Crystal & Space group & Functional & Mean atomic volume [Å3/atom] & measured \\
\hline
monoclinic HfZrAl & Pm & HISS & 20.8 & - \\
trigonal H6InLiRu & P312 & DFT-PBEsol & 9.7 & - \\
tetragonal Pt$_{2}$AgCu$_{5}$ & I4/mmm & r2SCAN+SOC & 13.2 & - \\
tetragonal Ru$_{4}$Ni$_{2}$AlIn$_{5}$ & I4/mmm & DFT-PBEsol & 15.3 & - \\
PtCu3 & Cmmm & PET-MAD-S 1.6 (machine-learned potential) & 12.6 & - \\
BaAuSn3 & I4mm & r2SCAN+rVV10 & 28.1 & volume = 27.75 Å³/atom (293 K, diffraction) \\
hexagonal BaSr & P6$_{3}$/mmc & DFT-r2SCAN & 60.9 & - \\
L12 CrNi$_{3}$ & Pm-3m & DFT-r2SCAN & 11.0 & - \\
cubic HfZrTa$_{4}$ & F-43m & DFT-r2SCAN & 20.0 & - \\
tetragonal In$_{2}$Al$_{2}$PBi$_{3}$ & P-4m2 & DFT (LDA) & 30.6 & - \\
trigonal Mg$_{6}$Ir$_{2}$Rh & P-3m1 & DFT (LDA) & 15.8 & - \\
tetragonal LaRuCoAs$_{2}$ & I-4m2 & BEEF-vdW & 18.7 & - \\